DFT results

crystal, space group, system, functional, remark, result, experiment
UAs, No. 194, started as wurtzite, MACE-MPA-0 (machine-learned potential), -, ΔH_f -0.26 eV/atom, "UAs (Fm-3m): formation enthalpy = -234.3 kJ/mol (298.15 K, National Bureau of Standards selected thermochemical value)"
Cd3MnS2Se2, No. 166, -, DFT (PBEsol), -, net magnetization 0.61 Bohr magnetons per atom, -
Sn3Si2, Imma, -, SevenNet-0 (machine-learned potential), -, ΔH_f 0.15 eV/atom, -
NbMn2Te6, No. 12, -0.8% biaxial strain in the (010) plane, rVV10, -, V/N 26.3 Å³/atom, -
GeWS2Se2, No. 12, -, r2SCAN+rVV10, -, ΔH_f -0.38 eV/atom, -
SrZnF4, I41/a, -, SOGGA, -, calculated direct band gap 5.069 eV, -
CdSc2SnO6, No. 146, -0.5% uniaxial strain along [0001], r2SCAN meta-GGA, -, threshold energy for strong absorption (10 per micrometer) 4.493 eV; R at 589 nm 12.80 %; RI at 589 nm 2.114; extinction coefficient at 589 nm 0.000; RI at 193 nm 2.517; extinction coefficient at 193 nm 1.304, -
quaternary Heusler MnFeCoGa, No. 216, +1.5% biaxial strain in the (001) plane, OFR2, doubtful, net magnetization 0.76 Bohr magnetons per atom, "unstrained MnFeCoGa (F-43m): saturation moment per atom = 0.8 μB (5 K, SQUID magnetometry)"
PdNi3GeSi3, No. 146, -, HSE06 hybrid DFT, -, "near-Fermi-level density of states (DOS, window half-width ≈ 0.2 eV) 0.223 states/eV per atom", -
ScNiCr2O6, No. 146, -3.6% uniaxial strain along [11-20], SOGGA, -, "near-Fermi-level density of states (DOS, window half-width ≈ 0.2 eV) 0.486 states/eV per atom; spin polarization P close to the Fermi level 99.95 %; maximum local spin moment 2.468 μ_B", -
C18H10F6, No. 2, -, HSE06+D3, -, d_max from F to its first coordination shell 1.349 Å, -
Sn8TeO7, No. 8, -, HSE06 hybrid DFT, -, calculated direct band gap 1.857 eV, -
Ti5Co4Al, P4/mmm, -, DFT (PBEsol), -, compression modulus 156 GPa, -
Pb2SeS, No. 123, -1.5% biaxial strain in the (001) plane, MACE-MPA-0 (machine-learned potential), -, energy relative to the unstrained structure 4.968 meV per atom; avg. in-plane stress (+ = tension) -1.919 GPa, -
Au7Ni2Sn2Sb, No. 164, -, DFT (PBEsol), -, density 13.54 g/cm³; ⟨d_NN⟩ 2.632 Å; a-axis lattice constant 4.207 Å; c lattice constant 14.84 Å; mean radius of the first coordination shell around the gold site 3.096 Å, -
AlTiPt6, P4/mmm, -, PET-MAD-S 1.6 (machine-learned potential), -, ΔH_f -0.85 eV/atom, -
PbB2HfO6, No. 148, -, DFT (PBEsol), -, minimum optical phonon frequency ω_min at the Γ point (imaginary modes negative) 73.63 cm-1; direction-averaged optical dielectric constant 4.184; orientationally averaged refractive index in the long-wavelength limit 2.046; optical birefringence (extraordinary minus ordinary) -0.113, -
V3PtB4, Pmmm, -3% biaxial strain in the (001) plane, SOGGA, -, calculated band gap 0.00 eV, -
In2GaAlP4, No. 160, -0.8% biaxial strain in the (0001) plane, PET-OMAD-S (machine-learned potential), -, V/N 22.5 Å³/atom, -
LiCuGa2Se2S2, C2, -, PBEsol+D3, -, V/N 20.0 Å³/atom, -
Ca5P8, No. 12, +2% biaxial strain in the (001) plane, r2SCAN meta-GGA, -, CBM effective mass 0.51 m_0, -
As4Se2S3, No. 15, -1.2% uniaxial strain along [100], r2SCAN+D3(BJ), -, a-axis lattice constant 9.868 Å; b 11.15 Å; c lattice constant 8.773 Å; density 4.034 g/cm³; ⟨d_NN⟩ 2.297 Å; shortest center-to-vertex distance in the Se coordination polyhedron 2.358 Å, -
CdZrN2, No. 156, on the lattice of ZnZrN2, r2SCAN meta-GGA, -, directional harmonic mean hole mass ⟨1/m_h*⟩⁻¹ 0.477 m_0; elastic modulus C11 447.3 GPa; elastic modulus C12 201.7 GPa; elastic modulus C13 219.0 GPa; elastic modulus C33 453.6 GPa, -
K5AgO2Se, No. 123, -, AK13, doubtful, directional harmonic mean hole mass ⟨1/m_h*⟩⁻¹ 3.454 m_0, -
La2Pt2SiGe3, Amm2, -1.5% uniaxial strain along [001], r2SCAN meta-GGA, -, d_max from Pt to its first coordination shell 2.542 Å; ⟨ε_⊥⟩ 0.542 %, -
Li6UO6, No. 166, +2% uniaxial strain along [1-100], DFT (PBEsol), without LO-TO splitting, highest optical phonon frequency at Γ 704 cm-1, -
Ti5V2, I4/mmm, -, PET-OMat-S (machine-learned potential), -, elastic modulus C44 12.49 GPa; Voigt-Reuss-Hill Poisson ratio ν_VRH 0.429; v_L (polycrystal) 5.092 km/s; polycrystalline transverse sound velocity 1.790 km/s; elastic Debye temperature θ_D 239.1 K, -
V5Ge3, No. 193, -3% biaxial strain in the (0001) plane, r2SCAN meta-GGA, -, strain component in the direction normal to (0001) 0.999 %, -
FeIn2, No. 70, -, WC, not the ground state, calculated band gap 0.00 eV, -
Tl3MnCl5, No. 140, -, HISS, -, calculated band gap 4.37 eV, -
Co2PtNiSi2, No. 115, -, PET-OMat-S (machine-learned potential), -, ΔH_f -0.43 eV/atom, -
RbScGaF7, No. 74, -, HSE06 hybrid DFT, -, calculated band gap 7.50 eV, -